PET-OMat-S (machine-learned potential) predicts that TiAl3 (I4/mmm) (on the lattice of ZrAl3) has a bulk modulus of 69 GPa. In experiments on unstrained TiAl3 (tI8, I4/mmm), the bulk modulus is 105.6 GPa (polycrystal, average of single-crystal constants).
SevenNet-0 (machine-learned potential) gives MgCd2CoO4 (P3m1) (remark: not the ground state) a bulk modulus of 97 GPa.
SevenNet-0 (machine-learned potential) gives In3PSb2 (I-4m2) a bulk modulus of 40 GPa.
rVV10 predicts that PbCdPF (P4/nmm) has a bulk modulus of 56 GPa.
PBE predicts that Cu2AlGaSe4 (P-3m1) has a bulk modulus of 55 GPa.
r2SCAN+D3(BJ) predicts that purple plague (AuAl2) (in the AuGa2 lattice) has a bulk modulus of 100 GPa.
PBE predicts that GeHgTe2 (R-3m) has a bulk modulus of 48 GPa.
PBEsol gives Mg4TiN4 (P-43m) a bulk modulus of 134 GPa.
PBEsol+D3(BJ)-ATM predicts that ZrGeO4 (I-4m2) has a bulk modulus of 185 GPa. In experiments on ZrGeO4 (I41/a), the bulk modulus is 238 GPa (high-pressure angle-dispersive powder X-ray diffraction).
MACE-MPA-0 (machine-learned potential) gives Mg2ZrTiO6 (P4/mmm) a bulk modulus of 178 GPa.
GFN1-xTB (tight binding) predicts that GeSi3 (P3m1) has a bulk modulus of 81 GPa.
SevenNet-l3i5 (machine-learned potential) predicts that YNbO4 (P2_1) has a bulk modulus of 138 GPa.
PBE gives Hg6S3Te2Se (P31m) a bulk modulus of 41 GPa.
MACE-MPA-0 (machine-learned potential) predicts that CdBeSSe (P3m1) has a bulk modulus of 58 GPa.
PET-OMat-S (machine-learned potential) predicts that SbVC2 (P6_3mc) has a bulk modulus of 108 GPa.
PET-MAD-S 1.6 (machine-learned potential) predicts that Lu4Bi3P (Pm-3m) (on the lattice of Lu4Sb3P) has a bulk modulus of 78 GPa.
SevenNet-l3i5 (machine-learned potential) predicts that MgCdZn2Se4 (Amm2) has a bulk modulus of 45 GPa.
PET-OMAD-S (machine-learned potential) gives CsKMgSe2 (P-4m2) a bulk modulus of 27 GPa.
PET-MAD-S 1.6 (machine-learned potential) predicts that NaYS2 (R-3m) has a bulk modulus of 49 GPa.
MACE-MPA-0 (machine-learned potential) gives TaCo3 (Pm-3m) (in the TaRu3 lattice) a bulk modulus of 66 GPa.
CHGNet 0.3.0 (machine-learned potential) gives PbTaO3 (Pm-3m) (external pressure of 20 GPa) a bulk modulus of 224 GPa.
WC predicts that Nb (Im-3m) has a bulk modulus of 179 GPa. When it is measured, the bulk modulus is 170 GPa (bcc).
r2SCAN+rVV10 predicts that GeSiC2 (P-6m2) has a bulk modulus of 88 GPa.
SevenNet-0 (machine-learned potential) gives Ca2TiNbO6 (P4/mmm) a bulk modulus of 172 GPa.
MACE-MPA-0+D3(BJ) (machine-learned potential) predicts that BiGaO3 (Pm-3m) has a bulk modulus of 192 GPa.
LDA predicts that RbPbBr3 (Pm-3m) (external pressure of 2 GPa) has a bulk modulus of 34 GPa.
PET-MAD-S 1.6 (machine-learned potential) predicts that Zn2GeSiN4 (Pc) has a bulk modulus of 191 GPa.
SevenNet-0 (machine-learned potential) gives ZrVN2 (Pmmm) a bulk modulus of 307 GPa.
PET-OMat-S (machine-learned potential) predicts that Hf2TiVN4 (P4mm) has a bulk modulus of 246 GPa.
MACE-MPA-0 (machine-learned potential) gives InAlGa2S6 (Cm) a bulk modulus of 59 GPa.
EAM (force field) predicts that PtCo5Al2 (R-3m) has a bulk modulus of 186 GPa.
SevenNet-l3i5 (machine-learned potential) gives LaRe3Si2 (P6/mmm) (remark: doubtful: it relaxed to a cell whose proportions differ from the given one's by over 8%) a bulk modulus of 208 GPa.